Calculated properties

With SevenNet-l3i5 (machine-learned potential), we obtain for a neutral Ga-on-Al antisite in GaAlO3 (R32) (40-atom cell, from the pure elements) an E_f of 3.03 eV.

With DFT (LDA), we obtain for a sheet of monoclinic In3TeSeS (Cm) (1 layer) (remark: doubtful) a harmonic mean of the directional hole effective masses of 3.173 m_e.

Calculations on triclinic Zn2Hg3CdTe6 (P1) with Stillinger-Weber (force field) yield a bulk modulus B_0 of 46 GPa.

Calculations on rock salt NbC(001) (6.7 Å film) with DFT-PBEsol yield a work function Φ of 3.63 eV. In experiments on NbC (Fm-3m), the work function is 3.8 eV.

With DFT-PBEsol, we obtain for P substituting for As (4-fold site) in InGaNAs (P3m1) (1 in 8) a near-Fermi-level density of states (DOS, window half-width ≈ 0.4 eV) of 0.115 states/eV per atom.

With PBE+D4, we obtain for monoclinic Ga2RbCsS4(100) (C2) (17.7 Å film) an electron affinity (EA) of 2.37 eV.

Calculations on orthorhombic NiPtGeSi (Pmc2_1) with DFT (LDA) (remark: doubtful: it includes the strain energy of another functional's geometry) yield a formation energy from the elements of -0.51 eV atom⁻¹.

Calculations on ilmenite-type NbLiO3(11-20) (7.8 Å film) with HSE06@PBE yield a calculated minimum direct band gap of 5.810 eV. In experiments on bulk NbLiO3 (R3c), the smallest direct gap is 4.12 eV (optical absorption).

With GFN1-xTB (tight binding), we obtain for trigonal Si4C3Sn (P3m1) a C33 of 281.7 GPa, a C44 of 52.12 GPa and a maximum phonon frequency at Γ (simulation cell) of 795.5 1/cm.

Calculations on the (10-10) surface of wurtzite ZnSe (P63mc) (13.8 Å film) with PBEsol+D3(BJ) yield an electron affinity (EA) of 4.11 eV. In the lab, ZnSe (cubic, F-43m) shows an electron affinity of 4.09 eV.

Calculations on the (010) surface of IrPtSi2 (Pmc21) (18.1 Å film) with rev-vdW-DF2 (remark: doubtful: it includes the strain energy of another functional's geometry) yield a surface energy of 2.42 J m-2.

With DFT-r2SCAN, we obtain for cubic NaO3Br (P2_13) a harmonic mean of the directional hole effective masses of 6.346 m_e.